cesium scandium hafnium sulfide Cs₂Sc₂HfS₆ [C2/m, #12] by r²SCAN+rVV10 => average volume per atom 27.0 Å3/atom
Cs₂PtI₆O₁₈ [R3̄, #148] by DFT (r2SCAN) => average volume per atom 17.1 Å3/atom
cesium copper molybdenum bromide CsCu₂MoBr₈ [C2/m, #12] by r²SCAN+U+rVV10 => average volume per atom 31.2 Å3/atom
cesium sodium indium iodide Cs₂NaInI₄ [P2/m, #10] by r²SCAN+rVV10 => average volume per atom 46.0 Å3/atom
thallium palladium protactinium sulfide TlPdPaS₃ [Cmcm, #63] by r²SCAN+rVV10 => average volume per atom 23.1 Å3/atom
rubidium lithium uranium chloride Rb₂LiUCl₆ [Fm3̄m, #225] by r²SCAN+U => average volume per atom 29.6 Å3/atom
zinc scandium indium selenide ZnScInSe₃ [Cmcm, #63] by r²SCAN+rVV10 => average volume per atom 24.1 Å3/atom
Hf-Co-Pd-Al compound Hf₃CoPd₂Al₃ [P6̄2m, #189] by DFT (r2SCAN) => average volume per atom 16.6 Å3/atom
Se [C2221] by r²SCAN+rVV10 => average volume per atom 29.2 Å3/atom; vs experimental value: Se (P21/c): volume = 29.25 Å³/atom (150 K, diffraction)
C₁₂H₈MnN₁₀ [P1̄, #2] by r²SCAN+rVV10 => average volume per atom 11.3 Å3/atom; vs experimental value: volume = 12.55 Å³/atom (293 K, diffraction)
Hf-Cu-Ag compound HfCu₄Ag [F4̄3m, #216] by DFT (r2SCAN) => average volume per atom 13.7 Å3/atom
sodium neptunium selenide Na₄NpSe₅ [I4/m, #87] by r²SCAN+rVV10 => average volume per atom 24.6 Å3/atom
ScAsS [Pnma, #62] by DFT (r2SCAN) => average volume per atom 19.8 Å3/atom
La9Mg3Co2 [P-3m1] by DFT (r2SCAN) => average volume per atom 32.7 Å3/atom
Cu₅Ge₂S₇ [C2, #5] by DFT (r2SCAN) => average volume per atom 18.1 Å3/atom
C₁₆H₁₆N₂ [Cc, #9] by r²SCAN+rVV10 => average volume per atom 8.8 Å3/atom